Simulation summary

Compound, Symmetry, System, Method, Remark, Result, observed
anti-CdI2-type Ti2O, P-3m1, -, GFN1-xTB (tight binding), -, average DOS within approximately ±0.2 eV of the Fermi level 2.029 states/eV per atom; average Fermi velocity 0.804 10⁵ m/s, -
LuGa2AlO6, R3, -, HSE06@PBE, -, calculated direct band gap 5.230 eV, -
HfTe2, P-3m1, +2% biaxial strain in the (0001) plane, r2SCAN+rVV10, -, lowest ω_opt(Γ) (< 0 if imaginary) 89.08 1/cm, -
TiCo, P4/nmm, -, GGA-PBE, doubtful: it includes the strain energy of another functional's geometry, formation energy per atom -0.16 eV/atom, "TiCo (Pm-3m): formation enthalpy -82.6 kJ/mol (298 K, direct synthesis calorimetry)"
TiWAl6, P4/mmm, -, GGA-PBE, -, average volume per atom 15.5 Å³/atom, -
GaAl7, P4/mmm, -, GGA-PBEsol, -, average volume per atom 16.3 Å³/atom, -
Rb2Se3, Cmc21, -2.25% uniaxial strain along [010], GGA-PBEsol, -, average volume per atom 31.9 Å³/atom, unstrained Rb2Se3 (Cmc21): volume 34.02 Å³/atom (diffraction)
osbornite (TiN), -, uniaxial strain ∥ [110]: +1.5%, PET-OMAD-S (machine-learned potential), -, lowest ω_opt(Γ) (< 0 if imaginary) 521.7 1/cm, -
Ti2CSe2, I4/mmm, -, r2SCAN+rVV10, -, formation energy per atom -0.83 eV/atom, -
MnCr2As2O10, Fddd, -, r²SCAN, -, net magnetization 0.60 μB/atom, -
zinc-blende InAs, F-43m, "biaxial ε_∥ = +2.4%, (111) plane", CHGNet 0.3.0 (machine-learned potential), -, "strain energy 3.590 meV per atom; average in-plane normal stress (+ tensile, − compressive) 0.709 GPa", -
Ru2CuAl6, C2/m, -, TPSS, -, average DOS within approximately ±0.2 eV of the Fermi level 0.205 states/eV per atom, -
CdHgSSe, P3m1, -, RPBE, -, bulk modulus B 41 GPa, -
CaZnCl4, -, sheet, HSE06@PBE, -, CBM depth below vacuum 3.46 eV, -
LiFe6Ge4, R-3m, -0.75% biaxial strain in the (0001) plane, GGA-PBEsol, "doubtful: the average over energy may be far from the value at the Fermi level itself, and can even change the other way", average DOS within approximately ±0.4 eV of the Fermi level 0.739 states/eV per atom; spin polarisation in the vicinity of the Fermi level -51.95 %, -
AlIn2Ga3N6, Cm, uniaxial strain ∥ [100]: +1.5%, HSE06@PBE, -, calculated direct band gap 1.993 eV, -
SnSi5C6, C2, "biaxial ε_∥ = +1.6%, (100) plane", GFN1-xTB (tight binding), -, calculated direct band gap 1.937 eV, -
SnPb4SeTe4, R3m, -, LDA, -, calculated direct band gap 0.421 eV, -
ZrWTe8, P422, -, r²SCAN, doubtful: it includes the strain energy of another functional's geometry, formation energy per atom -0.30 eV/atom, -
RuIr, P-6m2, -3% biaxial strain in the (0001) plane, GGA-PBE, -, average volume per atom 13.5 Å³/atom, -
ScPb2SbO6, P4/mmm, uniaxial strain ∥ [110]: -3%, SCAN, -, calculated E_g 2.41 eV, -
V2S3Se, P-3m1, -, PBE+D3(BJ), -, net magnetization 0.27 μB/atom, -
GaAl5As6, Cm, uniaxial strain ∥ [100]: -2%, GGA-PBE, -, calculated E_g 1.07 eV, -
La3VIn4, Cmcm, -, GGA-PBE, -, unit-cell edge length a 10.31 Å; cell parameter along the b axis 8.193 Å; c 10.93 Å, -